DFT results

Cu2In3 intermetallic [C2/m] was studied in SevenNet-0 (machine-learned potential) (remark: doubtful: it relaxed to a cell whose proportions differ from the given one's by over 8%), where its volume equals 20 Å³/atom.
rhombohedral Sb2Se3 [R-3m] was studied in DFT-LDA, where its volume equals 26 Å³/atom. In the lab, Sb2Se3 (Pnma) shows a volume of 27.09 Å³/atom (diffraction).
Within PET-OMat-S (machine-learned potential), Ta5W2C7 [R-3m] (+1% uniaxial strain along [1-100]) is found to have a volume of 11 Å³/atom.
Within PET-MAD-S 1.6 (machine-learned potential), TaTi3Si4 (tantalum titanium silicide) [Pmmm] (+1.5% (001) biaxial strain) is found to have a volume of 15 Å³/atom.